DFT results

Task: estimate the r²SCAN result for Hg4SrAs2 [R-3m] (-1.6% uniaxial strain along [11-20]).
Answer: volume 25.5 Å³ per atom

Q: What does r²SCAN give for Cd2B2SiO7 [P-421m]?
A: The formation energy is -2.33 eV per atom.

Q: What does rigid-ion Morse (force field) give for anatase-type ZrO2?
A: The energy relative to the P3121 structure is -752.3 meV/atom.

Task: estimate the HSE result for Mo3Ru3Ga2 [R3m].
Answer: volume 14.2 Å³ per atom

Q: What does PBEsol+DMFT give for TiCo5 [Cm] (under biaxial strain of +1.5% in the (010) plane, other dimensions fixed)?
A: The largest lasting moment of a d shell in the paramagnet is 0.551 μB, the largest instantaneous moment of a d shell is 1.628 μB and the mass enhancement of the quasiparticles is 1.821.

Task: estimate the MVS result for Sr2HFBr2 [P-4m2] (constrained to the Ba2HFBr2 lattice) (remark: doubtful).
Answer: hole mass (harmonic mean over directions) 1.437 m_e

Task: estimate the DFT-LDA result for HfTiNi2Si2 [R3m] (-1% biaxial strain in the (0001) plane).
Answer: calculated smallest direct gap 1.012 eV

Q: What does HISS give for Zn7CuO8 [P4/mmm]?
A: The largest spin moment on one atom is 0.814 μB.

Q: What does r²SCAN give for ZrRhGa [P63/mmc]?
A: The volume is 16.5 Å³ per atom.

Q: What does SevenNet-l3i5 (machine-learned potential) give for Mg2Ir3Ga [R-3m] (remark: without LO-TO splitting)?
A: The highest zone-center phonon is 294 cm⁻¹.

Q: What does rev-vdW-DF2 give for 1T-VTe2 [P-3m1] (+1.5% biaxial strain in the (0001) plane)?
A: The orbital moment of the most magnetic element is -0.013 μB, the energy relative to the unstrained cell is 1.958 meV/atom and the mean in-plane stress, positive in tension is 0.679 GPa.

Q: What does GGA-PBEsol give for CoCuAl2 [I4/mmm] (+2% uniaxial deformation along [110], cell otherwise fixed)?
A: The density of states within about 0.2 eV of the Fermi level is 0.490 states/eV per atom, the energy relative to the unstrained cell is 3.103 meV/atom and the uniaxial stress, positive in tension is 4.041 GPa.

Q: What does r²SCAN give for C2Si3 [Imma]?
A: The formation energy is 0.38 eV per atom.

Q: What does DFT-LDA give for WPtNi2Al4 [R3m] (remark: doubtful: it includes the strain energy of another functional's geometry)?
A: The formation energy is -0.48 eV per atom.

Task: estimate the PET-OMat-S (machine-learned potential) result for NbRu7 [Fm-3m].
Answer: shear modulus (Hill average) 131.6 GPa, Young's modulus (Hill average) 340.5 GPa, elastic constant C11 376.7 GPa, elastic constant C12 223.9 GPa, elastic constant C44 189.5 GPa and Poisson's ratio (Hill average) 0.293

Task: estimate the GGA-PBEsol result for SbGaO2Se [P4mm] (under biaxial strain of -1.5% in the (001) plane).
Answer: calculated smallest direct gap 1.819 eV

Task: estimate the r²SCAN result for Ta6C [P-31m] (remark: doubtful: the cell is unstable against strain in DFT).
Answer: elastic constant C11 -680.3 GPa, elastic constant C12 1192 GPa, elastic constant C13 149.0 GPa, elastic constant C33 358.2 GPa and elastic constant C44 -174.7 GPa

Task: estimate the HSE result for Sr2TiRuO6 [P4/mmm] (P4/mmm order with 67% unlike pairs) (remark: doubtful: it includes the strain energy of another functional's geometry).
Answer: energy relative to the Fm-3m order 57.96 meV/atom

Task: estimate the TPSSh result for Ba2SrPbTe4 [P2/m].
Answer: volume 39.9 Å³ per atom

Task: estimate the GGA-PBEsol result for In3Ga3P5As [P3m1].
Answer: bulk modulus 71 GPa

Q: What does GGA-PBEsol give for Cs2InBiBr6 [Fm-3m] (under biaxial strain of +2% in the (001) plane, other dimensions fixed)?
A: The hole mass (harmonic mean over directions) is 0.064 m_e, the energy relative to the unstrained cell is 4.119 meV/atom and the mean in-plane stress, positive in tension is 0.820 GPa.

Task: estimate the LAK result for Ti2CrN3 [I4/mmm] (-2.25% biaxial strain in the (001) plane).
Answer: volume 9.3 Å³ per atom

Q: What does PBE0 give for CdZn3O4 [P-4m2] (-2.25% biaxial strain in the (001) plane)?
A: The calculated smallest direct gap is 2.455 eV and the median energy of the optical transitions is 9.572 eV.
Measurements on CdZn3O4 (alloy, P63mc) find a band gap of 2.46 eV (film, near-band-edge luminescence).

Task: estimate the HSE result for HfTi7O16 [P1] (uniaxial strain ∥ [001]: -1%).
Answer: calculated smallest direct gap 3.921 eV

Task: estimate the LAK result for Ru3Co2Al5 [R-3m].
Answer: density of states within about 0.2 eV of the Fermi level 0.450 states/eV per atom

Q: What does r²SCAN+D3(BJ) give for La2SnBr2 [P-3m1]?
A: The volume is 35.2 Å³ per atom.

Task: estimate the GGA-PBEsol result for FeCo2Ir2ZnGa2 [Fmm2].
Answer: magnetic moment 0.59 μB per atom

Q: What does HSE give for Rh6PdCu [C2] (remark: doubtful: it includes the strain energy of another functional's geometry)?
A: The energy relative to the C2/m order with 50% unlike pairs is -2.195 meV/atom.

Task: estimate the r²SCAN result for Zr5VC6 [C2/m] (-2.25% biaxial strain in the (001) plane).
Answer: volume 12.0 Å³ per atom

Q: What does HSE give for MnAuNiAl [Pmmm] (constrained to the MnRhNiAl lattice) (remark: doubtful: it relaxed to a cell whose proportions differ from the given one's by over 8%)?
A: The density of states within about 0.2 eV of the Fermi level is 0.283 states/eV per atom, the spin polarisation near the Fermi level is -15.79 % and the largest spin moment on one atom is 4.153 μB.

Task: estimate the r²SCAN result for In3S4 [Fd-3m] (uniaxial strain ∥ [001]: +0.5%).
Answer: volume 24.1 Å³ per atom
Experimentally, unstrained In3S4 (Fd-3m) has a volume of 22.02 Å³/atom (diffraction).

Q: What does GGA-PBEsol give for LiS8 [Cm] (P = 1.5 GPa)?
A: The volume is 19.5 Å³ per atom.